{"formula": "tetragonal MoBaO4", "xc": "DFT (r2SCAN)", "a [angstrom]": 5.616, "unit-cell parameter c [angstrom]": 12.75, "D_calc [g/cm3]": 4.908, "average nearest-neighbor distance ⟨d_NN⟩ [angstrom]": 1.935, "mean Ba–neighbor distance (8 nearest neighbors) [angstrom]": 2.769, "lab value": "a = 5.56 Å (powder XRD), density 4.975 g/cm³ (scheelite)"}